DFT results

We ran DFT-PBEsol on GdBi2O4I (No. 123) and found that its lattice constant a is 3.918 Å and its lattice constant c is 9.506 Å. Experiment gives it a = 3.926, c = 9.578 Å (diffraction).
We ran DFT-PBEsol on HgMg2ZnS2Te2 (No. 1) and found that its lattice constant a is 4.226 Å, its lattice constant b is 7.260 Å, its lattice constant c is 7.443 Å, its density is 4.889 g/cm³, its mean distance to the nearest neighbour is 2.506 Å and its mean distance from Zn to its 4 nearest neighbours is 2.493 Å.
When α-tin(II) oxide is calculated with PBE+D3(BJ), the lattice constant a is 3.845 Å, the lattice constant c is 4.744 Å, the density is 6.380 g/cm³, the mean distance to the nearest neighbour is 2.245 Å and the mean spacing of the layers is 4.744 Å. When it is measured, a = 3.79, c = 4.83 Å (romarchite) and the density is 6.446 g/cm³ (tetragonal, 273 K).
When the As_Si defect in vanadium disilicide (No. 151) (substituted fraction x = 1/18) is calculated with DFT-r2SCAN, the lattice constant a is 4.544 Å, the lattice constant c is 6.339 Å, the mean distance from the doped site to its 10 nearest neighbours is 2.595 Å and the change in volume per atom is 0.821 %.